PBEsol+DMFT at 600 K predicts that monoclinic MnScTiO₄ (space group C2/c, monoclinic) (double counting: following, kelvin: 600) has a magnetic-ion share of the DOS at whichever edge of that gap has the smaller share of 81 %.
DFT-r2SCAN gives cubic TiIrP (space group F4̄3m, cubic) a magnetic moment of 0.00 μ_B/atom.
r²SCAN+rVV10 predicts that Cd2AsCl (space group P-4m2) has a mass per unit volume of 4.97 g/cm^3, a formation energy ΔE_cp relative to the most competing phases of 57 meV atom⁻¹ and a cohesive energy E_c of 2.33 eV atom⁻¹.
r²SCAN+U predicts that trigonal SrCoGe₂O₆ (space group P3̄1m, trigonal) has a mass per unit volume of 5.06 g/cm^3 and a formation energy ΔE_cp relative to the most competing phases of 64 meV atom⁻¹.
DFT-r2SCAN predicts that Sc2Zr3Si4 (space group P21/c) has a mass per unit volume of 4.63 g/cm^3, a formation energy ΔE_cp relative to the most competing phases of 36 meV atom⁻¹, a cohesive energy E_c of 5.74 eV atom⁻¹ and a density of states at the Fermi level of 0.60 per eV per atom.
r²SCAN+U+rVV10 gives Tl2Fe2O3(OH)4·H2O (space group P1) an average volume per atom of 11.1 Å^3/atom.
r²SCAN+rVV10 gives half-Heusler MgPdSb (space group F4̄3m, cubic) a magnetic moment of 0.00 μ_B/atom.
r²SCAN+U predicts that monoclinic Mn₂SiO₅ (space group C2/c, monoclinic) has a largest atom-resolved magnetic moment of 4.13 μB, a spontaneous magnetization of 1.12 T and an E(lowest non-FM order) − E(FM) of 7 meV per magnetic atom.
DFT-HSE06 predicts that trigonal Cs₂PbSnBi₂ (space group P3m1, trigonal) has a magnetic moment of 0.00 μ_B/atom.
DFT-r2SCAN predicts that triclinic MnAlSb₂O₆ (space group P1, triclinic) has a mass per unit volume of 4.58 g/cm^3, a formation energy ΔE_cp relative to the most competing phases of 32 meV atom⁻¹ and a cohesive energy E_c of 4.92 eV atom⁻¹.
Experimentally, CsFeF4 (P4/nmm) has a Néel temperature of 160 K. r²SCAN+U fit to orders, Monte Carlo predicts that CsFeF4 (space group P4/mmm) has a Néel temperature T_N from a fit to the energies of magnetic orderings of 203 K.
DFT-r2SCAN predicts that tetragonal Fe₅NiPt₂ (space group P4̄m2, tetragonal) has a mass per unit volume of 11.58 g/cm^3, a formation energy ΔE_cp relative to the most competing phases of 45 meV atom⁻¹, a cohesive energy E_c of 5.10 eV atom⁻¹ and a density of states at the Fermi level of 0.54 per eV per atom.
r²SCAN+rVV10 predicts that orthorhombic Fr₂PdBr₂Cl₂ (space group Cmce, orthorhombic) has a mass per unit volume of 5.35 g/cm^3 and a formation energy ΔE_cp relative to the most competing phases of 5 meV atom⁻¹.
DFT-HSE06 gives ZnInAlTe4 (space group I-4) a calculated band gap of 1.76 eV.
r²SCAN+U predicts that monoclinic Li₂CoF₅ (space group C2/c, monoclinic) has a mass per unit volume of 3.42 g/cm^3 and a formation energy ΔE_cp relative to the most competing phases of 4 meV atom⁻¹.
DFT-PBE predicts that monoclinic Cd₂CrSbO₆ (space group P2₁/c, monoclinic) has an average volume per atom of 11.7 Å^3/atom.
r²SCAN+rVV10 gives monoclinic PaTaO₅ (space group C2/c, monoclinic) a V_avg (vs. Li, lower cutoff 0.05 V) of 0.55 V, a capacity for lithium uptake on discharge to 0.05 V of 545 mAh/g and a ΔV/V (Li half-cell, discharged to 0.05 V) of 63 %.
DFT-r2SCAN predicts that double perovskite Sr2AlTaO6 (space group Fm-3m) has a mass per unit volume of 6.74 g/cm^3, a formation energy ΔE_cp relative to the most competing phases of -55 meV atom⁻¹ and a cohesive energy E_c of 6.59 eV atom⁻¹.
Experiment gives Li2UO4 (Pnma) a volume of 11.73 Å³/atom (diffraction). DFT-r2SCAN predicts that orthorhombic lithium monouranate (Li₂UO₄) (space group Pbam, orthorhombic) has an average volume per atom of 11.7 Å^3/atom.
DFT-r2SCAN gives rhombohedral Ba₂BN₂Br (space group R3̄m, rhombohedral) a formation energy from the elements of -1.60 eV atom⁻¹.
DFT-PBE predicts that rhombohedral Li₈SnAs (space group R3̄m, rhombohedral) has a magnetic moment of 0.00 μ_B/atom.
r²SCAN+rVV10 predicts that orthorhombic Ba₂GeS₄ (space group Pnma, orthorhombic) has a magnetic moment of 0.00 μ_B/atom.
r²SCAN+rVV10 with independent particles and HSE06's gap, at long wavelengths gives chalcopyrite BeSiAs₂ (gap: HSE06, wavelength: 589, thickness: 500) a static refractive index in the independent-particle approximation of 3.06 and an independent-particle birefringence Δn in the long-wavelength limit of 0.005.
Experiment gives LuFe2O4 (R-3m) a volume of 12.34 Å³/atom (diffraction). DFT-r2SCAN predicts that rhombohedral LuFe₂O₄ (space group R3̄m, rhombohedral) has an average volume per atom of 12.0 Å^3/atom.